## magnesite (magnesium carbonate)
DFT-PBE results
energy of formation: -2.0 eV/atom
experiment: formation enthalpy = -1112 kJ/mol (298.15 K, aqueous solubility measurements)

## CuAu-ordered Ga<sub>0.5</sub>Al<sub>0.5</sub>N
PET-OMat-S (machine-learned potential) results
energy of formation: -1.0 eV/atom

## WMoGe<sub>2</sub>Si<sub>2</sub> (P4mm)
DFT-PBEsol results
energy of formation: -0.3 eV/atom

## TiWRuAg (P4mm)
r²SCAN+SOC results
energy of formation: 0.0 eV/atom

## Ti2InGe (P63/mmc)
PW91 results
remark: doubtful: it includes the strain energy of another functional's geometry
energy of formation: -0.2 eV/atom

## SnZnSe<sub>2</sub> (P-4m2)
DFT-PBEsol results
energy of formation: -0.3 eV/atom

## NiAs-type magnesium selenide (P6<sub>3</sub>/mmc)
MACE-MPA-0 (machine-learned potential) results
energy of formation: -1.2 eV/atom
experiment: MgSe (NaCl type (B1), Fm-3m): formation enthalpy = -272 kJ/mol (298 K)

## beta-silver monoiodide
DFT-PBE results
energy of formation: -0.4 eV/atom
experiment: formation enthalpy = -14.9 kcal/mol (hexagonal)

## WTiC<sub>2</sub> (Pmm2)
DFT-PBEsol results
energy of formation: -0.2 eV/atom

## Ga2PSb (R-3m)
DFT-PBEsol results
energy of formation: 0.0 eV/atom

## carobbiite (potassium fluoride)
PBE+D3(BJ) results
energy of formation: -2.8 eV/atom
experiment: formation enthalpy = -567 kJ/mol (298.15 K, National Bureau of Standards evaluated thermochemical data)

## ordered In<sub>0.5</sub>Ga<sub>0.5</sub>P (P4/mmm)
MACE-MPA-0 (machine-learned potential) results
energy of formation: 0.0 eV/atom

## fluorite-type AuGa<sub>2</sub>
revPBE results
energy of formation: -0.2 eV/atom

## ordered Hf<sub>0.25</sub>Zr<sub>0.75</sub>C (Pm-3m)
DFT-PBEsol results
energy of formation: -1.0 eV/atom

## B<sub>3</sub>N<sub>2</sub>P (I-4m2)
PET-MAD-S 1.6 (machine-learned potential) results
energy of formation: -0.6 eV/atom

## TaCo<sub>2</sub>Ag (P4/mmm)
DFT-PBEsol results
energy of formation: 0.0 eV/atom